Calculations on Hf2CO2 (space group Pmn21) with r²SCAN+rVV10 yield a net magnetic moment μ of 0.00 Bohr magnetons per atom. With r2SCAN, we obtain for AlB2-type tantalum diboride a shear elastic modulus of 205.5 GPa and an E of 507 GPa. Measurements on TaB2 (P6/mmm) find a shear modulus of 228 GPa (powder) and a Young's modulus of 551 GPa. Calculations on triclinic AuSbF2 (space group P-1) with r²SCAN+rVV10 yield a density of 8.49 g/cc, an energy relative to the most stable decomposition products of 43 meV per atom, a cohesive energy E_c of 3.73 eV atom⁻¹ and a DOS at E_F of 0.11 per eV per atom. Calculations on orthorhombic Rb2GeF6 (rubidium hexafluorogermanate) (space group Fdd2) with r²SCAN, harmonic yield a min ω_opt(Γ) (r2SCAN, < 0 if imaginary) of -43 cm^-1, a r2SCAN maximum zone-center phonon frequency without the nonanalytic correction of 696 cm^-1, a r2SCAN frequency of the softest cell-doubling mode (imaginary shown as negative) of -30 cm^-1, a frequency of the most unstable phonon mode from r2SCAN (negative, or 0 if all modes are stable) of -43 cm^-1 and a highest frequency in the r²SCAN phonon dispersion of 720 cm^-1. Calculations on triclinic In2Sn3Si2 (space group P1) (no spin) with r2SCAN yield an atomic volume of 28.8 Å3/atom. With r2SCAN, we obtain for monoclinic ordered K0.75Na0.25AgNO3F (space group Pm) an energy relative to the most stable decomposition products of 40 meV per atom. Calculations on triclinic CuNi9O10 (space group P-1) with a test of r²SCAN+U's magnetic order (no splitting calculated) (remark: not an altermagnet) yield a HSE06-calculated average altermagnetic (AM) splitting of opposite-spin bands of 0.000 eV. With r2SCAN, we obtain for tetragonal LaMg3AlN4 (space group I4_1/a) (no spin) a calculated band gap of 2.12 eV. With r²SCAN+U, we obtain for triclinic Mn4O5(OH)3 (space group P1) a bulk elastic modulus of 132 GPa. Calculations on triclinic CuNiRu2O6 (space group P-1) with r²SCAN+U yield a net magnetic moment μ of 0.10 Bohr magnetons per atom. With r²SCAN+rVV10, we obtain for HfO(NO3)2 (space group P21) an atomic volume of 11.9 Å3/atom. Calculations on triclinic InNbRuS5 (space group P1) with r²SCAN+rVV10 yield a density of 5.01 g/cc, an energy relative to the most stable decomposition products of 117 meV per atom, a cohesive energy E_c of 4.78 eV atom⁻¹ and a DOS at E_F of 0.11 per eV per atom. Calculations on triclinic AgSnF6 (space group P-1) with r2SCAN yield a density of 4.86 g/cc, an energy relative to the most stable decomposition products of -33 meV per atom and a cohesive energy E_c of 3.60 eV atom⁻¹. With r²SCAN+U+rVV10, we obtain for Rh2O3(II)-type iron sesquioxide a net magnetic moment μ of 0.00 Bohr magnetons per atom. Measurements on Fe2O3 (γ (cubic, spinel type), Fd-3m) find a saturation moment per atom of 0.478 μB (at saturation). With PBEsol, we obtain for tetragonal CrNb5O6 (space group P4/mmm) a bulk elastic modulus of 259 GPa. Calculations on K2LiRhH6 (space group Fm-3m) with r2SCAN yield a ΔH_f of -0.41 eV atom⁻¹. Calculations on Ti4Cr2AlSn (space group Pmmm) with r2SCAN yield a maximum local magnetic moment of 3.10 μ_B, a J_s of 0.00 T, an abs((N_↑ − N_↓)/(N_↑ + N_↓)) at E_F of 0.00 % and an energy gain of the FM state over the most stable alternative spin configuration of -373 meV per magnetic atom. With r²SCAN+U, we obtain for orthorhombic Ni3MnFe2O8 (space group Imma) a calculated min. direct gap of 1.63 eV. Calculations on Sr2CoRh (space group P2/m) with r2SCAN yield a maximum local magnetic moment of 1.92 μ_B, a J_s of 0.00 T, an abs((N_↑ − N_↓)/(N_↑ + N_↓)) at E_F of 0.00 % and an energy gain of the FM state over the most stable alternative spin configuration of -25 meV per magnetic atom. Calculations on MnTcO3 (space group R3c) (double counting: following, bands: pbesol, kelvin: 600) with PBEsol+DMFT at 600 K yield a share of the density of states projected onto magnetic ions at the poorer gap edge in dynamical mean-field theory (0 if there is no gap or a wide band sets it) of 72 %. With r2SCAN, we obtain for a (01-18)-oriented surface of rhombohedral Mn3Co2 (space group R-3m) a work function of 4.21 eV. With r2SCAN, we obtain for tetragonal Cu3ZnO4 (space group P4_2/mmc) a maximum local magnetic moment of 0.60 μ_B, a J_s of 0.00 T and an energy gain of the FM state over the most stable alternative spin configuration of -32 meV per magnetic atom. Calculations on monoclinic CaTaCu2As3 (space group C2) with r2SCAN yield a calculated min. direct gap of 0.50 eV. With r²SCAN+rVV10, we obtain for trigonal ZnGa2As2 (space group P3m1) a density of 5.37 g/cc, an energy relative to the most stable decomposition products of 155 meV per atom, a cohesive energy E_c of 2.97 eV atom⁻¹ and a DOS at E_F of 0.11 per eV per atom.